NiI$_{2}$F$_{2}$ in Cmmm, No. 65 | r2SCAN+U+rVV10 | colour CIELAB (L*): 70 | colour CIELAB (a*): -5 | colour CIELAB (b*): -4 | colour CIELAB (C*): 7
KNaNp$_{2}$Br$_{8}$ in P-1, No. 2 | r2SCAN+U | sizes of spin moments (with spin-orbit coupling, Np): 3.63 μB | net spin moment (with spin-orbit coupling): 7.76 μB per formula unit
alpha′-NaV$_{2}$O$_{5}$ | HSE06 | calculated least direct gap: 1.55 eV [measured: optical gap = 0.9 eV (single crystal, 300 K, ellipsometry)]
EuCoGe$_{3}$ in I4mm, No. 107 | r2SCAN | mean Bader basin volume (Eu): 18.5 Å³ | mean Bader basin volume (Co): 14.3 Å³ | mean Bader basin volume (Ge): 19.2 Å³
MoPd$_{3}$ in R-3m, No. 166 | r2SCAN | nearest neighbours (Mo–Pd): 2.73 Å | nearest neighbours (Pd–Pd): 2.77 Å
CoTh$_{2}$I$_{2}$ in C2/m, No. 12 | r2SCAN+rVV10 | formation energy: -0.89 eV/atom
Y$_{2}$TaCo$_{2}$ in Immm, No. 71 | r2SCAN | sizes of spin moments (with spin-orbit coupling, Co): 0.74 μB
TaNiRuIr in Pmmm | r2SCAN | nearest neighbours (Ni–Ir): 2.66 Å | nearest neighbours (Ta–Ru): 2.66 Å
PuTiCl$_{6}$ in C2/m, No. 12 | r2SCAN+U+rVV10 | other spins edge below the valence band top: 2.23 eV | other spins edge above the conduction band bottom: 0.85 eV
Hf$_{2}$MnGa$_{3}$ in P6$_{3}$/mmc, No. 194 | r2SCAN | magnetic moment: 0.00 μB/atom
Rb$_{2}$KMoF$_{6}$ in Fm-3m, No. 225 | r2SCAN+U | bulk modulus: 39 GPa
Dy3GaO6 in Cmc21 | r2SCAN | nearest neighbours (Ga–O): 1.83 Å | nearest neighbours (Dy–O): 2.20 Å
Hf$_{5}$PdSn$_{3}$ in P6$_{3}$/mcm, No. 193 | r2SCAN | plasma frequency: 2.87 eV | rms Fermi velocity: 3.18 ×10⁵ m/s | resistivity times mean free path: 20.8 ×10⁻¹⁶ Ω m² | lowest plasma frequency: 2.03 eV | highest plasma frequency: 4.04 eV | resistivity times mean free path along best axis: 11.5 ×10⁻¹⁶ Ω m²
CoPdF$_{6}$ in R-3, No. 148 | r2SCAN+U | elastic constant (C11): 72.7 GPa | elastic constant (C12): 7.5 GPa | elastic constant (C13): 40.2 GPa | elastic constant (C33): 99.4 GPa | elastic constant (C44): 51.4 GPa | elastic constant (C14): -22.7 GPa
MnAu$_{14}$Zn in Amm2, No. 38 | r2SCAN | mean Bader charge (Mn): 1.04 e | mean Bader charge (Au): -0.12 e | mean Bader charge (Zn): 0.60 e
Rb2NpO2F4 in C2/m | r2SCAN+U | electrons per atom (filled shells, Rb 4p): 6.0 | band centre from the valence band top (filled shells, Rb 4p): -8.34 eV | electrons per atom (filled shells, Np 6d): 1.6 | band centre from the valence band top (filled shells, Np 6d): -3.50 eV | electrons per atom (filled shells, Np 5f): 3.7 | band centre from the valence band top (filled shells, Np 5f): -1.49 eV
Y$_{2}$Pd$_{4}$ZnSn$_{3}$ in P-4m2, No. 115 | r2SCAN | resistivity times mean free path along worst axis: 29.4 ×10⁻¹⁶ Ω m²
GdCuS$_{2}$ in P2$_{1}$/c, No. 14 | r2SCAN | electrons per atom (filled shells, Gd 5d): 1.9 | electrons per atom (filled shells, Gd 4f): 7.1 | band centre from the valence band top (filled shells, Gd 4f): -5.06 eV | electrons per atom (filled shells, Cu 3d): 9.7 | band centre from the valence band top (filled shells, Cu 3d): -2.12 eV | electrons per atom (filled shells, S 3p): 4.8
Hf5Ru4Cu in P4/mmm | r2SCAN | bulk modulus: 189 GPa
Yb(NO$_{3}$)$_{3}$ in P2$_{1}$/c, No. 14 | r2SCAN+rVV10 | electrons per atom (filled shells, O 2p): 4.4 | band centre from the valence band top (filled shells, O 2p): -3.23 eV
Sc$_{2}$MnFeGe$_{2}$C in Cm, No. 8 | r2SCAN | elastic constant (C11): 187 GPa | elastic constant (C12): 69.8 GPa | elastic constant (C13): 51.6 GPa | elastic constant (C22): 187 GPa | elastic constant (C23): 99.8 GPa | elastic constant (C33): 192 GPa
SrSn$_{2}$Te$_{4}$ in Cmcm, No. 63 | HSE06 | calculated band gap with spin-orbit coupling: 0.00 eV
Sc$_{5}$Ni$_{2}$As in I4/mcm, No. 140 | r2SCAN | interband ε2 (0.5 eV): 69 | interband ε2 (0.75 eV): 55 | interband ε2 (1 eV): 37 | interband ε2 (1.25 eV): 30 | interband ε2 (1.5 eV): 23 | interband ε2 (2 eV): 14
Pt$_{5}$CuZn$_{6}$ in P2/m, No. 10 | r2SCAN | states at Fermi level with spin-orbit coupling: 0.21 per eV per atom | cohesive energy with spin-orbit coupling: 3.73 eV/atom
Pd$_{5}$Cu$_{6}$Au in Immm, No. 71 | r2SCAN | volume: 13.4 Å³/atom
ScCrO$_{2}$Cl$_{2}$ in Pmm2, No. 25 | r2SCAN+U+rVV10 | formation energy: -2.59 eV/atom
K$_{3}$Cu$_{2}$HP$_{4}$O$_{14}$ in P-1, No. 2 | r2SCAN+U | mean Bader charge (K): 0.89 e | mean Bader charge (Cu): 1.33 e | mean Bader charge (H): 0.66 e | mean Bader charge (P): 3.86 e | mean Bader charge (O): -1.53 e
C$_{4}$H$_{16}$ClN$_{8}$NpO$_{6}$ in C2/c, No. 15 | r2SCAN+rVV10 | site moments (Np): 1.55 μB
Na$_{2}$VBr$_{2}$Cl$_{2}$ in Cmmm, No. 65 | r2SCAN+U+rVV10 | mean spins with what they induce (V): 3 μB
Mn6GeSi in P4/mmm | r2SCAN | magnetic moment: 0.28 μB/atom
SrCa2MgAu4 in R-3m | r2SCAN | mean Bader basin volume (Sr): 19.3 Å³ | mean Bader basin volume (Ca): 13.6 Å³ | mean Bader basin volume (Mg): 7.1 Å³ | mean Bader basin volume (Au): 33.8 Å³
NiAuBi$_{3}$ in P2$_{1}$/m, No. 11 | r2SCAN+rVV10 | width of hyperbolic range: 0.00 eV | mean interband ε2 from 800 to 2500 nm: 47